MACE-MPA-0 (machine-learned potential) predicts that ellisite (Tl₃AsS₃) has a V/N of 28.7 A^3/atom. Experiment gives Tl3AsS3 (R3m) a volume of 26.41 Å³/atom (diffraction). GGA-PBE predicts that a neutral missing cobalt atom (V(Co)) in CoNiSi₄ (space group Fddd, orthorhombic) (24-site supercell, all Δμ = 0 relative to the elemental phases) has an energy of formation of 2.96 eV. r²SCAN predicts that a neutral P vacancy (site 4 of 4) in In2GaAl3P6 (space group Cm) (36-atom cell, from the pure elements) (remark: doubtful: it includes the strain energy of another functional's geometry) has an energy of formation of 3.43 eV. rSCAN gives NbOI2 (space group P1) a calculated maximum gap around the Fermi energy of 1.024 eV and a calculated E_gap (HOMO-LUMO) of 1.024 eV. As measured, NbOI2 (C2) has an optical gap of 1.74 eV (nanostructure, 100 nm, optical absorption). PW91 predicts that the (111) surface plane of Cu3Au-type PtNi₃ (8.4 Å thick) has a work function of 4.97 eV. LAK gives Zn₆S₅Se (space group P3m1, trigonal) a calculated maximum gap around the Fermi energy of 2.696 eV and a calculated E_gap (HOMO-LUMO) of 2.696 eV. PBE+D3(BJ) gives Sb substituting for Te (site 3 of 3) in Ti4S2Se3Te3 (space group P3m1) (1 in 9) a substitution energy E_sub of 0.83 eV. GGA-PBE predicts that L10 NiPt has an electron spin polarization in an energy window around E_F of -42.24 % and a maximum site-projected spin moment of 0.746 μ_B. In experiments on Ni0.5Pt0.5 (alloy, Fm-3m), the ordered moment is 0.28 μB (for Ni, magnetic diffuse neutron scattering). GGA-PBEsol gives an arsenic substitutional on tellurium (As(Te)) (site 2 of 2) in ordered CdS₀.₄Se₀.₂Te₀.₄ (space group Cm, monoclinic) (substituted fraction x = 1/6) (remark: doubtful: it includes the strain energy of another functional's geometry) a substitution energy E_sub of 0.99 eV. GGA-PBEsol predicts that ZrSiO₄ (space group F4̄3m, cubic) has a cell length a of 8.252 Å. r²SCAN predicts that a neutral oxygen interstitial (Oᵢ) in ordered W₀.₅Mo₀.₅Si₂ (space group P2₁/m, monoclinic) (calculated in a cell of 24 atoms) has a D(E) averaged from about 0.4 eV below to about 0.4 eV above E_F of 0.138 states/eV per atom. SevenNet-0 (machine-learned potential) gives YSc₄In₂N₇ (space group Cm, monoclinic) a V/N of 12.4 A^3/atom. GGA-PBE predicts that a neutral silicon-on-nickel antisite (Si(Ni)) in Ni₂SiO₄ (space group Fd3̄m, cubic) (calculated in a cell of 28 atoms) has a calculated maximum gap around the Fermi energy of 0.322 eV and a calculated E_gap (HOMO-LUMO) of 0.000 eV. LDA predicts that a 2D form of NbWSn₂S₈ (space group Cm, monoclinic) (layer count 2) has a D(E) averaged from about 0.2 eV below to about 0.2 eV above E_F of 0.393 states/eV per atom. GGA-PBEsol gives a 2D form of BiTaSe₄ a cell length a of 3.573 Å, a b lattice parameter of 6.764 Å, a mean distance to the closest neighbouring atom of 2.627 Å, a vertical distance between the top and bottom atoms of 3.450 Å and an average distance from Bi to its 6 nearest neighbors of 2.921 Å. SevenNet-0 (machine-learned potential) predicts that a neutral missing niobium atom (V(Nb)) in HfNbN₂ (space group P3m1, trigonal) (36-site supercell, all Δμ = 0 relative to the elemental phases) has an energy of formation of 1.55 eV.